## lanthanum yttrium oxide (space group #13)
r²SCAN results
remark: doubtful: it includes the strain energy of another functional's geometry
formation enthalpy: -3.80 eV/atom

## Cd₃SbCl₃ (space group #221)
HSE results
formation enthalpy: -0.71 eV/atom

## PbHg₄SSe₄ (space group #160)
r²SCAN results
formation enthalpy: -0.20 eV/atom

## Ti₄WCu₃ (space group #123)
MACE-MPA-0 (machine-learned potential) results
formation enthalpy: -0.06 eV/atom

## CoNi₂Ga (space group #123)
MS-B86bl results
formation enthalpy: -0.26 eV/atom

## PaRu2In (space group Fm-3m)
PET-MAD-S 1.6 (machine-learned potential) results
formation enthalpy: -0.55 eV/atom

## PbBiAsS5 (space group P-1)
AM05 results
remark: doubtful: it includes the strain energy of another functional's geometry
formation enthalpy: -0.17 eV/atom

## BaPt4Ag (space group F-43m)
GGA-PBEsol results
formation enthalpy: -0.34 eV/atom

## Ti4IrRh3As4 (space group P-43m)
vdW-DF-cx results
remark: doubtful: it includes the strain energy of another functional's geometry
formation enthalpy: -0.83 eV/atom

## BaAl₂ZrO₆ (space group #123)
r²SCAN results
formation enthalpy: -3.22 eV/atom

## Ru₃Ag₂Cu₂ (space group #107)
optB88-vdW results
formation enthalpy: 0.29 eV/atom

## AuBi₂S₃F (space group #11)
r²SCAN results
formation enthalpy: -0.62 eV/atom

## ZnSiPBi (space group #9)
r²SCAN results
formation enthalpy: -0.05 eV/atom

## Ba₅Al₆ (space group #187)
rev-vdW-DF2 results
remark: doubtful: it includes the strain energy of another functional's geometry
formation enthalpy: -0.28 eV/atom

## ZnAl2B6 (space group P63/mmc)
LDA results
remark: doubtful: it includes the strain energy of another functional's geometry
formation enthalpy: 0.05 eV/atom

## C7Si5 (space group Pm)
PET-MAD-S 1.6 (machine-learned potential) results
formation enthalpy: 0.48 eV/atom

## Mg3TiRh4 (space group P4/mmm)
PET-OMAD-S (machine-learned potential) results
formation enthalpy: -0.62 eV/atom

## Mg₂AgGaTe₃Se (space group #9)
r²SCAN results
formation enthalpy: -0.74 eV/atom

## UZnGa (space group #194)
r²SCAN results
remark: doubtful
formation enthalpy: -0.23 eV/atom

## Ba₂Ca₂As₂O (space group #139)
GGA-PBEsol results
formation enthalpy: -1.77 eV/atom

## Rb₃NbSe₃Te (space group #9)
GGA-PBEsol results
formation enthalpy: -0.98 eV/atom

## C₁₆H₂₄F₄CuN₂ (space group #5)
r²SCAN results
remark: doubtful: it includes the strain energy of another functional's geometry
formation enthalpy: -0.40 eV/atom

## SrBi₂NbO₆ (space group #146)
SevenNet-0 (machine-learned potential) results
remark: doubtful: it relaxed to a cell whose proportions differ from the given one's by over 8%
formation enthalpy: -1.97 eV/atom

## TiCo₂Al (space group #123)
r²SCAN results
remark: doubtful
formation enthalpy: -0.56 eV/atom
observed: TiCo2Al (Fm-3m): formation enthalpy -220 kJ/mol (powder, 298 K, high-temperature direct synthesis calorimetry)

## BaBiBS4 (space group C2/m)
HSE results
formation enthalpy: -1.02 eV/atom

## La2Mn17 (space group R-3m)
PET-OMat-S (machine-learned potential) results
formation enthalpy: 0.03 eV/atom

## Hf3Zr3PtSb2 (space group P-62m)
TPSS results
remark: doubtful: it includes the strain energy of another functional's geometry
formation enthalpy: -0.75 eV/atom

## HfTiZr₂Ni₂Si₆ (space group #8)
LDA results
remark: doubtful: it includes the strain energy of another functional's geometry
formation enthalpy: -0.54 eV/atom

## MnSTe (space group #216)
GGA-PBEsol results
formation enthalpy: -0.57 eV/atom

## ZrCoGe₂ (space group #129)
LDA results
formation enthalpy: -0.66 eV/atom

## MnFe₆Ge₆ (space group #191)
GGA-PBEsol results
formation enthalpy: -0.17 eV/atom

## Si₂Te₅ (space group #12)
GGA-PBEsol results
remark: doubtful: it relaxed to a cell whose proportions differ from the given one's by over 8%
formation enthalpy: 0.10 eV/atom